DFT results

Mo2Al (space group P-3m1), neutral Mo vacancy, 27-atom cell; r2SCAN; mean outward displacement of first-shell atoms from the defect site -0.008 Å; maximum atomic displacement in the host lattice 0.090 Å
Mg2Sc3Ni2 (space group Cmmm), (110) surface, 10.8 Å film; PET-OMat-S (machine-learned potential); γ_surf 1.2 J/m²
FeSi-type RuGe, tin-on-germanium substitution (SnGe), 1/16 substitution; r2SCANh; calculated maximum bandgap in the neighbourhood of the Fermi energy 0.525 eV; calculated gap between the highest occupied and lowest unoccupied levels 0.525 eV [lab value: undoped RuGe (B20 cubic, P213): band gap = 0.15 eV (ceramic, electrical resistivity)]
RuCu (space group #187), (11-20) facet, 7.8 Å thick; SOGGA; WF 4.5 eV
AlBN2 (space group R3m), neutral B-on-Al antisite, 52-atom cell; r2SCAN+D4; calculated maximum bandgap in the neighbourhood of the Fermi energy 3.817 eV; calculated gap between the highest occupied and lowest unoccupied levels 3.817 eV
NbNiAs (space group Pnma), (001) surface, 3.6 Å film; SG4; WF 3.8 eV
Zr2Mn3Ge4 (space group #69); PBEsol; density ρ 7.828 g/cm^3; average nearest-neighbor distance 2.528 Å; cell parameter a 5.091 Å; cell length b 8.849 Å; unit-cell parameter c 12.01 Å; average distance from Zr to its 15 nearest neighbors 2.986 Å
In3Ga2PSb4 (space group #160); PBEsol; volume per atom 30 Å3/atom
Hf2Ni2Sn (space group #136); HISS; calculated energy gap 0.0 eV
In3Ga2AsSb4 (space group #8); HSE06; calculated energy gap 0.3 eV
WRu5Si4 (space group #123), neutral ruthenium antisite on the tungsten site (RuW), supercell size: 40 atoms, reference: pure elements; PET-OMAD-S (machine-learned potential); E_f 0.2 eV
Pu2Pd2In (space group #127), (100) facet, 11.1 Å thick; HSE06 (remark: not the ground state; doubtful: it includes the strain energy of another functional's geometry); γ_surf 1.1 J/m²
Ga6AlN3P4 (space group #160), neutral aluminum antisite on the gallium site (AlGa) (site 2 of 6), supercell size: 42 atoms, reference: pure elements; r2SCAN+rVV10; E_f -0.4 eV
two-layer pseudowollastonite (CaSiO3) (space group C2/c), Au substituting for Si (site 2 of 2), 1 in 6; PBEsol; ΔE_sub 11.1 eV
B2NP (space group #26); PET-OMAD-S (machine-learned potential); volume per atom 9 Å3/atom
HfTiGe (space group #139), (001) facet, 7.4 Å thick; WC; WF 3.0 eV
TlSnCl3 (space group #148); rVV10; cell parameter a 8.051 Å; unit-cell parameter c 16.91 Å
Pd8AgZn2 (space group C2/m), (100) surface, 19.6 Å film; PBEsol; WF 4.8 eV
In2Ga6Se7S (space group #8); PBEsol+D3(BJ); directionally averaged hole effective mass (harmonic mean) 0.272 m₀
Sc5AlN6 (space group P-3m1), neutral O interstitial, 48-atom cell, from the pure elements; LDA (remark: doubtful: it includes the strain energy of another functional's geometry); E_f -0.3 eV
CsZnI3 (space group C2/m), (001) surface, 12.3 Å film; MS2 (remark: doubtful: it includes the strain energy of another functional's geometry); γ_surf 0.0 J/m²
Rh2O3(II), (100) facet, 7.2 Å thick; HSE06; γ_surf 1.4 J/m²
In2Ga4P3As3 (space group #115), neutral interstitial phosphorus (P_i), supercell size: 24 atoms, reference: pure elements; HSE06 (remark: doubtful: it includes the strain energy of another functional's geometry); E_f 3.2 eV
scheelite-type CaMoO4 (space group I41/a), Ir substituting for Ca, 1 in 8; HSE06; calculated maximum bandgap in the neighbourhood of the Fermi energy 2.487 eV; calculated gap between the highest occupied and lowest unoccupied levels 2.487 eV; net magnetic moment of the simulation cell (spin only) 3 μB; largest single-site spin moment (m_max) 2.301 μB [lab value: undoped CaMoO4 (I41/a): band gap = 4.76 eV (single crystal, optical absorption edge)]